First-principles data

compound; space group; case; theory; remark; result; observed
indium arsenide; Pa-3; Sn atom occupying an In lattice site, substitution level 1/16; PET-MAD-S 1.6+D3(BJ) (machine-learned potential); -; substitutional energy 0.43 eV; -
cesium hexafluoroantimonate(11-20) slab; R-3; 12.2 Å thick; revPBE+D3; -; surface formation energy 0.26 J m-2; -
Hf2ZrTiO8; Pm; neutral vacant O site (next to 1 Hf, 3 O and 2 Ti), 24-atom cell, μ_i = μ_i(pure element); RPBE; doubtful: it includes the strain energy of another functional's geometry; defect formation enthalpy ΔH_f 4.51 eV; -
palladium diselenide; Pa-3; -; LDA; doubtful: it includes the strain energy of another functional's geometry; heat of formation -0.31 eV/atom; -
Ge3C; P3m1; neutral vacant C site, Ge-rich limit, 36-atom supercell; PET-MAD-S 1.6 (machine-learned potential); -; defect formation enthalpy ΔH_f 0.21 eV; -
covellite CuS; P63/mmc; (0001) surface, 5.4 Å film; GGA-PBE; doubtful: it includes the strain energy of another functional's geometry; surface formation energy 0.62 J m-2; -
beta-Si3N4; P63/m; B substituting for Si, 16.7% B; GGA-PBEsol; doubtful: the moment doesn't fit the electron count, so bands are partly filled on this k-mesh; "computed width of the largest electronic gap close to E_F 4.032 eV; computed energy gap between occupied and unoccupied states 0.000 eV"; undoped Si3N4 (amorphous): band gap = 5.0 eV (stoichiometric)
YOCl; P4/nmm; (101) surface, 6.6 Å film; HSE06@PBE; -; computed direct gap E_g,dir 5.928 eV; -
L11 CuNi(11-20) slab; R-3m; 7.4 Å thick; LDA; -; D(E) averaged from about 0.2 eV below to about 0.2 eV above E_F 1.160 states/eV per atom; -
cristobalite-type germania(001) slab; P41212; 7.2 Å thick; PBEsol+D3(BJ); -; computed energy band gap 2.01 eV; bulk GeO2 (rutile, P42/mnm): band gap = 4.68 eV
CaH4CdO4; -; neutral vacant H site (site 2 of 2) in a sheet, calculated in a cell of 20 atoms; RPBE; doubtful; electron affinity χ 3.91 eV; -
FeB-type TiSi; Pnma; neutral Si vacancy, 32-atom cell; GGA-PBE; -; D(E) averaged from about 0.4 eV below to about 0.4 eV above E_F 0.576 states/eV per atom; -
YScAl2O6; R32; -; MACE-MPA-0 (machine-learned potential); -; mean atomic volume 10.0 Å³/atom; -
InAlS3; Cm; -; revPBE+D3; -; computed direct gap E_g,dir 1.932 eV; -
CdZnO2(11-20) slab; R3m; 10.1 Å thick; PET-OMat-S (machine-learned potential); -; surface formation energy 0.61 J m-2; -
TiNbGe4(110) slab; F222; 6.5 Å thick; PET-OMAD-S (machine-learned potential); -; surface formation energy 1.60 J m-2; -
Ga2CO; P3m1; -; MACE-MPA-0 (machine-learned potential); -; mean atomic volume 12.7 Å³/atom; -
Hf3ZrO8; Pmm2; N atom occupying an O lattice site (site 3 of 6), x_N = 6.25%; GGA-PBE; -; "net spin magnetic moment per cell 1 μ_B; largest single-site spin moment (m_max) 0.714 μ_B"; -
ε-FeSi-type nickel monosilicide(001) slab; -; 9.0 Å thick; GGA-PBEsol; -; D(E) averaged from about 0.2 eV below to about 0.2 eV above E_F 0.343 states/eV per atom; -
SnO; Pmn21; sheet, 1 layer; PBE0@PBE; -; computed direct gap E_g,dir 4.304 eV; bulk SnO (P4/nmm): smallest direct gap = 2.5 eV
hafnium digermanide(010) slab; Cmcm; 14.7 Å thick; GGA-PBEsol; -; D(E) averaged from about 0.2 eV below to about 0.2 eV above E_F 0.334 states/eV per atom; -
zinc-blende BP; F-43m; (110) surface, 20.9 Å film; HSE06@PBE; -; computed direct gap E_g,dir 2.303 eV; BP (F-43m): smallest direct gap = 4.25 eV (film, photo- and electroreflectance)
δ′-niobium nitride(10-10) slab; -; 10.2 Å thick; r²SCAN; -; vacuum work function 3.75 eV; NbN (phase not stated): work function = 3.92 eV
Cd2Zn5O7; R3m; neutral vacant Zn site (site 3 of 5), calculated in a cell of 42 atoms; r²SCAN; -; "net spin magnetic moment per cell 1.998 μ_B; largest single-site spin moment (m_max) 0.342 μ_B"; -